Calculated properties

Calculations on CaPtAs<sub>2</sub>O<sub>8</sub> (C2/m) (+2% (001) biaxial strain, out-of-plane dimension fixed) with DFT (r2SCAN) (remark: without LO-TO splitting) yield a maximum zone-center phonon frequency (no LO-TO splitting) of 934 cm-1.
With DFT (PBEsol), we obtain for AuInSn<sub>2</sub> (P4/mmm) a V/N of 23.7 Å^3/atom.
With AM05, we obtain for SrMgO<sub>4</sub> (C2) an average electron effective mass of 1.37 m_e.
Calculations on RbNa2BN2 (I4/mmm) (on the lattice of KNa2BN2) with DFT (PBEsol) yield a lowest zone-center optical phonon frequency (negative if imaginary) of 84.76 cm-1.
With MACE-MPA-0 (machine-learned potential), we obtain for Rb<sub>2</sub>AsPS<sub>4</sub> (P1) a V/N of 32.6 Å^3/atom.
Calculations on SrThF6 (Fm-3m) with r²SCAN+D3(BJ) yield a low-frequency dielectric constant of 5.0.
Calculations on Rb<sub>2</sub>SiH<sub>6</sub> (Fm-3m) with rSCAN yield an average electron effective mass of 0.44 m_e.
Calculations on rocksalt MgSe (uniaxial strain ∥ [001]: +3.6%) with PET-OMAD-S (machine-learned potential) yield a V/N of 20.6 Å^3/atom.
With hybrid DFT (HSE06), we obtain for ZnIr<sub>2</sub>Ga (Fm-3m) (lattice fixed to that of ZnCo<sub>2</sub>Ga) a theoretical VBM–CBM gap of 0.00 eV.
With BEEF-vdW, we obtain for TiRhCuSn (F-43m) a V/N of 15.9 Å^3/atom.
Calculations on SnPb<sub>3</sub>F<sub>4</sub>Br<sub>4</sub> (Cm) with evGW0@r²SCAN yield a theoretical VBM–CBM gap of 3.88 eV.
Calculations on CrB-type NbB (Cmcm) (+1.6% biaxial strain in the (001) plane) with DFT (r2SCAN) yield a density of states within about 0.2 eV of the Fermi energy of 0.239 states/eV per atom, a ⟨v<sub>F</sub>⟩ of 6.022 10⁵ m/s, a strain energy per atom of 10.24 meV per atom and an average in-plane stress (σ<sub>xx</sub> + σ<sub>yy</sub>)/2 (tensile > 0) of 8.678 GPa.
With DFT (LDA), we obtain for NbAu<sub>2</sub> (P6/mmm) (8 GPa) a V/N of 16.0 Å^3/atom. Experimentally, NbAu2 (P6/mmm) at ambient pressure has a volume of 16.89 Å³/atom (diffraction).
With DFT (r2SCAN), we obtain for PbMgO<sub>2</sub> (Pnma) (8 GPa) (remark: without LO-TO splitting) a maximum zone-center phonon frequency (no LO-TO splitting) of 635 cm-1.
With DFT (PBEsol), we obtain for Cd<sub>4</sub>S<sub>3</sub>O (Cm) a heat of formation of -0.67 eV/atom.
Calculations on In<sub>3</sub>Ga<sub>4</sub>P<sub>6</sub>As (R3m) with DFT (LDA) (remark: doubtful: it includes the strain energy of another functional's geometry) yield a heat of formation of -0.29 eV/atom.
With hybrid DFT (HSE06), we obtain for GdSnO (P4/nmm) a v<sub>t</sub> (polycrystal) of 2.161 km s⁻¹ and a Debye temperature from elastic constants of 260.3 K.
Calculations on Cs<sub>2</sub>SrPb<sub>2</sub>Se<sub>4</sub> (C2/m) with hybrid DFT (HSE06) yield a theoretical minimum direct band gap of 1.734 eV.
Calculations on Pb4CdSe5 (I4/m) with N12-SX yield a theoretical minimum direct band gap of 1.440 eV.
With RPA@r²SCAN, we obtain for ZrSnS<sub>3</sub>Se (P3m1) a heat of formation of -1.17 eV/atom.
Calculations on ordered Mg<sub>0.25</sub>Cd<sub>0.75</sub>S<sub>0.5</sub>Te<sub>0.5</sub> (Amm2) with hybrid DFT (HSE06) yield a calculated density of 4.787 g cm⁻³, a nearest-neighbor distance averaged over all atoms of 2.607 Å, a length of lattice vector a of 4.389 Å, a unit-cell parameter b of 8.749 Å, a cell parameter along the c axis of 12.30 Å and a mean separation ⟨d⟩ between sulfur and its 4 closest neighbors of 2.572 Å.
With DFT (r2SCAN), we obtain for NbVO<sub>5</sub> (Ama2) (+3.6% (001) biaxial strain) a longest V bond length in the first coordination shell of 1.709 Å and an ε<sub>zz</sub> (z normal to the (001) plane) of -6.700 %.
With PET-OMat-S (machine-learned potential), we obtain for Sr<sub>2</sub>AlNbO<sub>6</sub> (Fm-3m) (uniaxial strain ∥ [110]: -0.8%) a V/N of 12.2 Å^3/atom.
With hybrid DFT (HSE06), we obtain for PdNiSb (F-43m) a K<sub>0</sub> of 139 GPa.
Calculations on La2Sc4InGa5 (I4/mmm) with vdW-DF-cx (remark: doubtful: it includes the strain energy of another functional's geometry) yield a heat of formation of -0.59 eV/atom.
With HSE06+D3, we obtain for TiP<sub>2</sub>O<sub>6</sub>F<sub>2</sub> (P-3m1) (+1.5% (0001) biaxial strain, out-of-plane dimension fixed) a theoretical minimum direct band gap of 3.987 eV, a strain energy per atom of 4.113 meV per atom and an average in-plane stress (σ<sub>xx</sub> + σ<sub>yy</sub>)/2 (tensile > 0) of 4.010 GPa.
With vdW-DF2, we obtain for K<sub>2</sub>ScSbTe<sub>2</sub>S<sub>2</sub> (P2/m) (remark: doubtful: it includes the strain energy of another functional's geometry) an enthalpy of mixing ΔH<sub>mix</sub> from the P2/m end members K<sub>2</sub>ScSbTe<sub>4</sub> and K<sub>2</sub>ScSbS<sub>4</sub> of 86.48 meV per atom.
With DFT (PBEsol), we obtain for Li<sub>2</sub>BaSbP (I4mm) a K<sub>0</sub> of 40 GPa.
Calculations on BaSr2Ca3 (P4/mmm) with DFT (PBEsol) (remark: doubtful) yield an e-ph resistivity at room temperature (I ∥ ab) of 82.14 μΩ·cm, an e-ph resistivity at room temperature (I ∥ c) of 98.73 μΩ·cm, an e-ph coupling constant of 0.314 and a conduction-electron mean free path at room temperature of 4.882 nm.
Calculations on Hf5Ni3 (P4/mmm) with SevenNet-0 (machine-learned potential) yield a heat of formation of -0.36 eV/atom.
Calculations on InGa5P3Sb3 (P3m1) (on the lattice of InAl5P3Sb3) with DFT (r2SCAN) yield a lowest zone-center optical phonon frequency (negative if imaginary) of 29.42 cm-1.
With hybrid DFT (HSE06), we obtain for Ir<sub>3</sub>Au (R-3m) (+2% (0001) biaxial strain) a V/N of 15.2 Å^3/atom.